| Formula | Symmetry | System | Theory | Remark | Result | experiment |
|---|---|---|---|---|---|---|
| trigonal ordered GaSe0.75S0.25 | P3m1, no. 156 | - | PBE+D3(BJ) | - | calculated widest gap in the density of states around EF 0.906 eV; calculated highest occupied to lowest unoccupied eigenvalue gap 0.906 eV | - |
| rhombohedral BaSrTi2O6 | R3m, no. 160 | - | GGA-PBEsol | - | a 5.584 Å; cell length c 13.71 Å | - |
| cubic CsScCl3 | Pm-3m, no. 221 | - | PET-MAD-S 1.6 (machine-learned potential) | - | volume per atom 27.0 Å3/atom | CsScCl3 (P63/mmc): volume 28.28 Å³/atom (diffraction) |
| L12 Ni3Fe | Pm-3m, no. 221 | - | vdW-DF-C09 | - | electronic density of states near the Fermi level (within about 0.2 eV) 0.752 states/eV per atom; spin polarisation near the Fermi level -59.45 %; highest spin magnetic moment among all atomic sites 2.811 μB | ordered moment 2.97 μB (Cu3Au type (L1_2), for Fe, 298 K, neutron diffraction and magnetization) |
| tetragonal CuAgIn2S4 | P-4m2, no. 115 | neutral In-on-Cu antisite defect (InCu), 32-site supercell, all Δμ = 0 relative to the elemental phases | LDA | doubtful: it includes the strain energy of another functional's geometry | energy of formation 1.37 eV | - |
| Pt2Ni | P-3m1 | (0001) surface, 19.4 Å film | LDA | - | electronic density of states near the Fermi level (within about 0.2 eV) 1.684 states/eV per atom; spin polarisation near the Fermi level -44.87 %; highest spin magnetic moment among all atomic sites 0.854 μB | - |
| rhombohedral GeSb2STe3 | R3m, no. 160 | two-dimensional crystal, layer count 1 | GGA-PBE | doubtful | electron affinity (EA) 4.44 eV | - |
| orthorhombic Ca2InN (0 0 1) | Cmcm, no. 63 | slab thickness = 7.5 Å | GGA-PBE | - | average nearest-neighbour interatomic distance 2.517 Å; separation of the film's two opposite outermost atomic planes 5.338 Å; closest atom–atom distance 2.342 Å | - |
| Sb4Se3Te2S | Cm | - | PET-MAD-S 1.6+D3(BJ) (machine-learned potential) | - | B0 30 GPa | - |
| orthorhombic CuAl5 (1 0 0) | Cmmm, no. 65 | slab thickness = 7.9 Å | LDA | - | calculated band gap 0.00 eV | - |
| InCu3O2 | R-3m | Pb substituting for In, 1 in 4 | GGA-PBE | doubtful | electronic density of states near the Fermi level (within about 0.4 eV) 0.182 states/eV per atom | - |
| Na2ReBr6 | - | sheet | r²SCAN | - | ionization potential 6.82 eV | - |